DFT (PBEsol) run on SiC in Imm2, at a pressure of 5 GPa (remark: without LO-TO splitting) finished: highest phonon wavenumber at q = 0 (without LO–TO splitting) = 946 cm^-1; vs experimental value: SiC (3-layer polytype, F-43m) at ambient pressure: highest zone-centre phonon = 795 cm⁻¹ (Raman)
DFT (PBEsol) run on Sn3Si7 in I-4m2, under biaxial strain of -0.5% in the (001) plane (remark: without LO-TO splitting) finished: highest phonon wavenumber at q = 0 (without LO–TO splitting) = 465 cm^-1
DFT (PBEsol) run on Sb2SO6 in C2/c (remark: without LO-TO splitting) finished: highest phonon wavenumber at q = 0 (without LO–TO splitting) = 1128 cm^-1
DFT (PBEsol) run on AlSc2In in P4/mmm (remark: doubtful: differences from other cells or methods may come from unequal k-meshes, smearings or other settings; without LO-TO splitting) finished: highest phonon wavenumber at q = 0 (without LO–TO splitting) = 280 cm^-1
DFT (r2SCAN) run on ZrTi2ZnIn2 in I4/mmm (remark: without LO-TO splitting) finished: highest phonon wavenumber at q = 0 (without LO–TO splitting) = 257 cm^-1
optB88-vdW run on V2Te in P4/nmm (remark: without LO-TO splitting) finished: highest phonon wavenumber at q = 0 (without LO–TO splitting) = 291 cm^-1
DFT (r2SCAN) run on B-type Sc2O3 in C2/m, +1.5% uniaxial strain along [001], other dimensions held (remark: without LO-TO splitting) finished: highest phonon wavenumber at q = 0 (without LO–TO splitting) = 670 cm^-1; vs experimental value: unstrained Sc2O3 (Ia-3): highest zone-centre phonon = 669 cm⁻¹ (powder, Raman)
PET-MAD-S 1.6 (machine-learned potential) run on Na2ZnSnCl6 in R3 (remark: without LO-TO splitting) finished: highest phonon wavenumber at q = 0 (without LO–TO splitting) = 265 cm^-1